YHg3 (P63/mmc): theory against experiment

Volume
- experiment: 22.56 Å³/atom (diffraction)
- calculated, r2SCAN+rVV10: 22.85 Å³/atom
- calculated, DFT (r2SCAN): 23.37 Å³/atom
- calculated, DFT-PBEsol: 22.51 Å³/atom
- calculated, DFT-PBE: 24.05 Å³/atom
- calculated, PET-OMAD-S (machine-learned potential): 22.44 Å³/atom

Lattice constant c
- experiment: 4.87 Å (diffraction)
- experiment: 4.873 Å (Mg3Cd type, hexagonal, powder X-ray diffraction)
- calculated, DFT (r2SCAN): 4.922 Å

Superconducting temperature
- experiment: 1 K (give or take 0.1, from the specific heat, on single crystals)
- calculated, DFT (r2SCAN): 1.1 K
- calculated, PBEsol+SOC, by McMillan's formula: 1.4 K
- calculated, PBEsol+SOC: 1.2 K
- calculated, r2SCAN, by Allen and Dynes formula: 1.2 K
- calculated, PBEsol+SOC, by Allen and Dynes formula: 1.4 K
- calculated, r2SCAN, by McMillan's formula: 1.2 K

Band gap
- experiment: 0 eV (a metal, no gap)
- calculated, DFT-PBE: 0.00 eV
- calculated, hybrid DFT (HSE06): 0.00 eV
- calculated, r2SCAN+rVV10: 0.00 eV
- calculated, DFT-PBEsol: 0.00 eV
- calculated, DFT (r2SCAN): 0.00 eV
- calculated, TM: 0.00 eV
- calculated, r2SCAN+SOC: 0.00 eV

Lattice constant a
- experiment: 6.541 Å (diffraction)
- calculated, DFT (r2SCAN): 6.618 Å